Simulation summary

## Ca₂BiCl [P3m1, no. 156], cell parameters taken from Ca₂SbCl
HSE06@PBE results
computed band-gap energy: 1.37 eV

## Al₂ScLuO₆ [P3m1, no. 156]
DFT (PBE) results
computed band-gap energy: 2.53 eV

## HfWO₅ [Pm, no. 6], +3.6% shear deformation between [010] and [001]
DFT (PBEsol) results
computed band-gap energy: 1.52 eV

## WMoN2 [P3m1], +1.5% biaxial strain in the (0001) plane
DFT (PBEsol) results
computed band-gap energy: 0.00 eV

## Fe3Ni3Se4 [Cm]
DFT (PBEsol) results
computed band-gap energy: 0.00 eV

## SnWO₅ [I4mm, no. 107], cell parameters taken from TiWO₅
SCAN results
computed band-gap energy: 2.81 eV

## diamond-cubic germanium [Fd3̄m, no. 227], at 1.5 gigapascals
DFT-LDA results
computed band-gap energy: 0.18 eV

## PrFe₂GaP [I4mm, no. 107]
LAK results
remark: doubtful; 4f levels left out
computed band-gap energy: 0.00 eV

## ScPO4 [I-4], +2.4% biaxial strain in the (001) plane, other dimensions held
HSEsol results
computed band-gap energy: 6.66 eV
measured: unstrained ScPO4 (I41/amd): optical gap = 7.5 eV (powder, exciton peak in VUV luminescence excitation spectrum)

## MnMoN2 [P-6m2], at 12 GPa
HSEsol results
computed band-gap energy: 0.00 eV

## lithium nitrate (LiNO₃) [R3̄c, no. 167], +0.5% uniaxial deformation along [112̄0]
DFT (PBEsol) results
computed band-gap energy: 3.03 eV

## WTi₃Si₄ [Pmm2, no. 25], -1.5% uniaxial deformation along [001]
optB88-vdW results
computed band-gap energy: 0.00 eV

## ordered NaBr₀.₇₅Cl₀.₂₅ [Pm3̄m, no. 221], at 0.5 gigapascals
rev-vdW-DF2 results
computed band-gap energy: 4.38 eV

## zinc telluride (ZnTe) [F4̄3m, no. 216]
PBE+D3(BJ) results
computed band-gap energy: 1.31 eV
measured: band gap = 2.26 eV

## yttrium palladium borocarbide (YPd₂B₂C) [I4/mmm, no. 139]
LAK results
computed band-gap energy: 0.00 eV
measured: band gap = 0 eV (a metal, no gap)

## Ga2TeSe [P-6m2], -3% uniaxial strain along [1-100]
HSE06@PBE results
computed band-gap energy: 0.94 eV
measured: GaTe0.5Se0.5 (alloy, monoclinic, C2/m): band gap = 1.8 eV (nanostructure, photoluminescence)

## NaLiO [F4̄3m, no. 216]
HSE06@PBE results
computed band-gap energy: 4.47 eV

## ScInO₃ [R3c, no. 161]
DFT (PBE) results
computed band-gap energy: 2.69 eV

## rock-salt strontium oxide
GW (G₀W₀@PBE) results
computed band-gap energy: 5.05 eV
measured: band gap = 5.8 eV

## lutetium pyrosilicate (Lu₂Si₂O₇) [C2/m, no. 12]
HSE06@PBE results
computed band-gap energy: 6.67 eV
measured: optical gap = 7.15 eV (10 K, exciton peak in synchrotron VUV luminescence excitation)

## germanium nitride (Ge₃N₄) [I4̄3d, no. 220], (111)-plane biaxial strain: +1.5%
r2SCAN meta-GGA results
computed band-gap energy: 2.01 eV

## Fe₂CoNiB₂ [Pma2, no. 28], (001)-plane biaxial strain: +1.5%
DFT (PBEsol) results
computed band-gap energy: 0.00 eV

## ordered Sn₀.₅Ge₀.₅N [Ima2, no. 46]
PBE0@PBE results
computed band-gap energy: 1.88 eV

## SrPbHf2O6 [P4/mmm]
DFT (PBE) results
computed band-gap energy: 3.28 eV